DFT results

[DFT (PBEsol)] wurtzite zinc oxide, at 4 GPa: second-order elastic constant C33 = 229.2 GPa, second-order elastic constant C44 = 32.33 GPa, Poisson's ratio (Voigt–Reuss–Hill average) = 0.398, longitudinal sound speed in the polycrystalline material = 6.015 km s⁻¹, transverse wave speed cT in a polycrystalline solid = 2.475 km s⁻¹, Debye temperature derived from elastic moduli = 369.6 K; vs experiment: ZnO (P63mc) at ambient pressure: C33 = 211 GPa, C44 = 42.3 GPa (single crystal), Poisson's ratio = 0.34, longitudinal speed of sound = 6350 m/s, or 6.35 km/s, Debye temperature = 416 K; ZnO (wurtzite, P63mc) at ambient pressure: transverse speed of sound = 2.833 km/s (single crystal, 293 K, Hill average from single-crystal constants, ultrasonic pulse)
[DFT (PBEsol)] hexagonal nickel selenide: second-order elastic constant C33 = 204.8 GPa, second-order elastic constant C44 = 22.95 GPa, Drude plasma energy ħω_p averaged over directions = 5.354 eV, unscreened plasma energy in the basal plane = 4.782 eV, intraband plasma energy for polarisation parallel to the c axis = 6.345 eV, (ρλ)_avg over directions = 8.418 10⁻¹⁶ Ω m²
[DFT (PBEsol)] GaScN₂ [No. 166]: second-order elastic constant C33 = 427.9 GPa, second-order elastic constant C44 = 84.71 GPa, Poisson's ratio (Voigt–Reuss–Hill average) = 0.292, longitudinal sound speed in the polycrystalline material = 7.914 km s⁻¹, transverse wave speed cT in a polycrystalline solid = 4.290 km s⁻¹, Debye temperature derived from elastic moduli = 655.6 K
[DFT (PBEsol)] 3R-copper indium oxide: second-order elastic constant C33 = 343.5 GPa, second-order elastic constant C44 = 17.81 GPa, Poisson's ratio (Voigt–Reuss–Hill average) = 0.376, longitudinal sound speed in the polycrystalline material = 5.381 km s⁻¹, transverse wave speed cT in a polycrystalline solid = 2.403 km s⁻¹, Debye temperature derived from elastic moduli = 338.5 K
[DFT (PBEsol)] WMo [P4/nmm]: second-order elastic constant C33 = 521.5 GPa, second-order elastic constant C44 = 127.3 GPa, Poisson's ratio (Voigt–Reuss–Hill average) = 0.300, longitudinal sound speed in the polycrystalline material = 5.729 km s⁻¹, transverse wave speed cT in a polycrystalline solid = 3.063 km s⁻¹, Debye temperature derived from elastic moduli = 408.3 K
[DFT (r2SCAN)] Re₂Nb [No. 164]: second-order elastic constant C33 = 475.6 GPa, second-order elastic constant C44 = 149.9 GPa, Drude plasma energy ħω_p averaged over directions = 8.333 eV, unscreened plasma energy in the basal plane = 8.383 eV, intraband plasma energy for polarisation parallel to the c axis = 8.233 eV, (ρλ)_avg over directions = 5.700 10⁻¹⁶ Ω m²
[DFT (PBEsol)] α-germanium telluride, at 1.5 GPa: second-order elastic constant C33 = 70.50 GPa, second-order elastic constant C44 = 53.08 GPa, Poisson's ratio (Voigt–Reuss–Hill average) = 0.204, longitudinal sound speed in the polycrystalline material = 4.005 km s⁻¹, transverse wave speed cT in a polycrystalline solid = 2.442 km s⁻¹, Debye temperature derived from elastic moduli = 273.2 K; vs experiment: GeTe (R3m) at ambient pressure: transverse speed of sound = 1.74 km/s (polycrystal, 300 K, resonant ultrasound); GeTe (rhombohedral, R3m) at ambient pressure: Poisson's ratio = 0.25 (ceramic, 300 K, derived from ultrasonic sound velocities), longitudinal speed of sound = 3.384 km/s (ceramic, 300 K, ultrasonic flaw detector); GeTe (trigonal, distorted NaCl, R3m) at ambient pressure: Debye temperature = 205 K (calorimetric, three-dimensional Debye fit, 50 K to room temperature)
[DFT (PBEsol)] matlockite-type PbFBr: second-order elastic constant C33 = 47.79 GPa, second-order elastic constant C44 = 21.35 GPa, Poisson's ratio (Voigt–Reuss–Hill average) = 0.325, longitudinal sound speed in the polycrystalline material = 3.058 km s⁻¹, transverse wave speed cT in a polycrystalline solid = 1.556 km s⁻¹, Debye temperature derived from elastic moduli = 186.5 K
[GFN1-xTB (tight binding)] TaSi3C4 [P3m1]: second-order elastic constant C33 = 367.2 GPa, second-order elastic constant C44 = 63.27 GPa, Poisson's ratio (Voigt–Reuss–Hill average) = 0.284, longitudinal sound speed in the polycrystalline material = 7.423 km s⁻¹, transverse wave speed cT in a polycrystalline solid = 4.080 km s⁻¹, Debye temperature derived from elastic moduli = 593.0 K
[DFT (PBEsol)] PdCs₂C₂ [No. 164]: second-order elastic constant C33 = 225.7 GPa, second-order elastic constant C44 = 4.24 GPa, Poisson's ratio (Voigt–Reuss–Hill average) = 0.324
[DFT (PBEsol)] rutile magnesium fluoride, at 3 GPa: second-order elastic constant C33 = 216.6 GPa, second-order elastic constant C44 = 55.26 GPa, Poisson's ratio (Voigt–Reuss–Hill average) = 0.302; vs experiment: MgF2 (P42/mnm) at ambient pressure: C44 = 55.2 GPa (single crystal, 298 K, ultrasonic pulse), Poisson's ratio = 0.271 (polycrystal, 293 K, hot pressed); MgF2 (sellaite, P42/mnm) at ambient pressure: C33 = 204.7 GPa (single crystal)
[DFT (PBEsol)] 2H-silicon carbide, biaxial ε∥ = +3%, (0001) plane: second-order elastic constant C33 = 488.3 GPa, second-order elastic constant C44 = 148.4 GPa, E_strain = 32.23 meV per atom, ⟨σ∥⟩ (tension positive) = 15.97 GPa, Poisson's ratio (Voigt–Reuss–Hill average) = 0.133, longitudinal sound speed in the polycrystalline material = 11.58 km s⁻¹; vs experiment: unstrained SiC (phase not stated): longitudinal speed of sound = 11.73 km/s (ultrasonic); unstrained SiC (α, wurtzite, P63mc): Poisson's ratio = 0.16
[DFT (r2SCAN)] AlCuAu₂ [No. 119]: second-order elastic constant C33 = 210.4 GPa, second-order elastic constant C44 = 41.57 GPa, Drude plasma energy ħω_p averaged over directions = 6.734 eV, unscreened plasma energy in the basal plane = 7.232 eV, intraband plasma energy for polarisation parallel to the c axis = 5.608 eV, (ρλ)_avg over directions = 11.84 10⁻¹⁶ Ω m²
[DFT (PBEsol)] GaBP₂ [No. 156]: second-order elastic constant C33 = 310.9 GPa, second-order elastic constant C44 = 66.25 GPa, Poisson's ratio (Voigt–Reuss–Hill average) = 0.207, empirical-model Hv = 12.33 GPa, longitudinal sound speed in the polycrystalline material = 7.620 km s⁻¹, transverse wave speed cT in a polycrystalline solid = 4.633 km s⁻¹
[DFT (PBEsol)] Sr2NI [R-3m]: second-order elastic constant C33 = 84.80 GPa, second-order elastic constant C44 = 25.76 GPa, Poisson's ratio (Voigt–Reuss–Hill average) = 0.250, longitudinal sound speed in the polycrystalline material = 4.092 km s⁻¹, transverse wave speed cT in a polycrystalline solid = 2.361 km s⁻¹, Debye temperature derived from elastic moduli = 262.9 K
[DFT (PBEsol)] CaTiO₃ (calcium titanate) [No. 148]: second-order elastic constant C33 = 207.3 GPa, second-order elastic constant C44 = 59.23 GPa, Poisson's ratio (Voigt–Reuss–Hill average) = 0.313, longitudinal sound speed in the polycrystalline material = 7.844 km s⁻¹, transverse wave speed cT in a polycrystalline solid = 4.093 km s⁻¹, Debye temperature derived from elastic moduli = 595.8 K; vs experiment: CaTiO3 (Pnma): Debye temperature = 750 K (calorimetric, from low-temperature heat capacity); CaTiO3 (perovskite, Pnma): Poisson's ratio = 0.25, longitudinal speed of sound = 8.84 km/s (isotropic aggregate value), transverse speed of sound = 5.07 km/s (isotropic aggregate value)
[DFT (PBEsol)] AlGaN₂ [No. 166]: second-order elastic constant C33 = 588.4 GPa, second-order elastic constant C44 = 146.1 GPa, Poisson's ratio (Voigt–Reuss–Hill average) = 0.211, longitudinal sound speed in the polycrystalline material = 9.103 km s⁻¹, transverse wave speed cT in a polycrystalline solid = 5.511 km s⁻¹, Debye temperature derived from elastic moduli = 876.7 K
[DFT (PBEsol)] AlSrSiH [No. 156]: second-order elastic constant C33 = 59.75 GPa, second-order elastic constant C44 = 44.90 GPa, Poisson's ratio (Voigt–Reuss–Hill average) = 0.185, longitudinal sound speed in the polycrystalline material = 5.891 km s⁻¹, transverse wave speed cT in a polycrystalline solid = 3.661 km s⁻¹, Debye temperature derived from elastic moduli = 455.4 K
[DFT (PBE)] AlB2-type titanium diboride [No. 191]: second-order elastic constant C33 = 453.0 GPa, second-order elastic constant C44 = 258.7 GPa, Poisson's ratio (Voigt–Reuss–Hill average) = 0.119, longitudinal sound speed in the polycrystalline material = 11.52 km s⁻¹, transverse wave speed cT in a polycrystalline solid = 7.574 km s⁻¹, Debye temperature derived from elastic moduli = 1208 K; vs experiment: C33 = 458.1 GPa (single crystal, 300 K), C44 = 262.6 GPa (single crystal, 300 K), Poisson's ratio = 0.11 (298 K), longitudinal speed of sound = 10850 m/s (ceramic, ultrasonic), transverse speed of sound = 7.32 km/s (ceramic, density 4.48 g/cm3), Debye temperature = 807 K (calorimetric, low-temperature heat capacity)
[rev-vdW-DF2] BN [P-6m2]: second-order elastic constant C33 = 34.89 GPa, second-order elastic constant C44 = 5.85 GPa, Poisson's ratio (Voigt–Reuss–Hill average) = 0.220; vs experiment: BN (cubic, F-43m): Poisson's ratio = 0.12
[DFT (PBEsol)] InScN₂ [No. 115], biaxial ε∥ = -1%, (001) plane: second-order elastic constant C33 = 180.6 GPa, second-order elastic constant C44 = 59.04 GPa, E_strain = 1.305 meV per atom, ⟨σ∥⟩ (tension positive) = -1.337 GPa, Poisson's ratio (Voigt–Reuss–Hill average) = 0.366, longitudinal sound speed in the polycrystalline material = 6.174 km s⁻¹
[DFT (PBEsol)] tetragonal lead titanate, biaxial ε∥ = -1%, (001) plane: second-order elastic constant C33 = 40.70 GPa, second-order elastic constant C44 = 51.68 GPa, E_strain = 0.692 meV per atom, ⟨σ∥⟩ (tension positive) = -0.893 GPa, Poisson's ratio (Voigt–Reuss–Hill average) = 0.263, longitudinal sound speed in the polycrystalline material = 3.928 km s⁻¹; vs experiment: unstrained PbTiO3 (P4mm): C33 = 70 GPa (single crystal, Brillouin scattering), C44 = 65.1 GPa (Brillouin scattering); unstrained PbTiO3 (perovskite, P4mm): Poisson's ratio = 0.2 (ceramic, approximate)
[DFT (PBEsol)] HgBaO₂ [No. 166]: second-order elastic constant C33 = 141.2 GPa, second-order elastic constant C44 = 4.80 GPa, Poisson's ratio (Voigt–Reuss–Hill average) = 0.398, longitudinal sound speed in the polycrystalline material = 3.211 km s⁻¹, transverse wave speed cT in a polycrystalline solid = 1.323 km s⁻¹, Debye temperature derived from elastic moduli = 156.0 K
[DFT (PBEsol)] MoTi₂CN₂ [No. 107]: second-order elastic constant C33 = 568.5 GPa, second-order elastic constant C44 = 135.0 GPa, Drude plasma energy ħω_p averaged over directions = 6.404 eV, unscreened plasma energy in the basal plane = 7.588 eV, intraband plasma energy for polarisation parallel to the c axis = 2.808 eV, (ρλ)_avg over directions = 7.635 10⁻¹⁶ Ω m²